First-principles data

Task: estimate the DFT-PBEsol result for Sc2MnFeIr2Al2 (P-4m2).
Answer: atomic volume 14.4 Å³ per atom

Q: What does DFT-r2SCAN give for HfPdFeGa (I-4m2)?
A: The atomic volume is 15.1 Å³ per atom.

Q: What does rVV10 give for CH<sub>3</sub>F<sub>2</sub>NOS (P-1) (at 2 GPa)?
A: The atomic volume is 9.9 Å³ per atom.

Q: What does HSE06+D3(BJ) give for C<sub>15</sub>H<sub>10</sub>O<sub>2</sub> (P-1) (at 2 GPa)?
A: The atomic volume is 8.4 Å³ per atom.
Experiment gives C15H10O2 (P-1) at ambient pressure a volume of 9.78 Å³/atom (296 K, diffraction).

Q: What does r2SCAN+D3(BJ) give for rhombohedral lanthanum oxyfluoride?
A: The atomic volume is 15.8 Å³ per atom.
Experiment gives it a volume of 15.96 Å³/atom (diffraction).

Q: What does PET-OMat-S (machine-learned potential) give for La<sub>2</sub>Au<sub>4</sub>AgSn<sub>3</sub> (P-4m2)?
A: The atomic volume is 24.3 Å³ per atom.

Task: estimate the SevenNet-l3i5 (machine-learned potential) result for FeCo (R-3m).
Answer: atomic volume 11.0 Å³ per atom
Experiment gives FeCo (Pm-3m) a volume of 11.66 Å³/atom (diffraction).

Q: What does DFT-HSE06 give for IrPtPd<sub>4</sub>Au<sub>2</sub> (I4/mmm)?
A: The atomic volume is 15.4 Å³ per atom.

Task: estimate the DFT-PBEsol result for MnRu<sub>5</sub>Sn<sub>6</sub> (C2/m).
Answer: atomic volume 19.2 Å³ per atom

Q: What does Stillinger-Weber (force field) give for Zn6S2Te3Se (P1) (at 1 GPa)?
A: The atomic volume is 24.4 Å³ per atom.

Q: What does DFT-PBEsol give for MgFePd<sub>6</sub> (P4/mmm) (-2% isotropic strain within the (001) plane)?
A: The atomic volume is 14.2 Å³ per atom.

Q: What does MACE-MPA-0 (machine-learned potential) give for Ti<sub>2</sub>MnIn (P4/mmm) (at 4 GPa) (remark: doubtful: it relaxed to a cell whose proportions differ from the given one's by over 8%)?
A: The atomic volume is 15.6 Å³ per atom.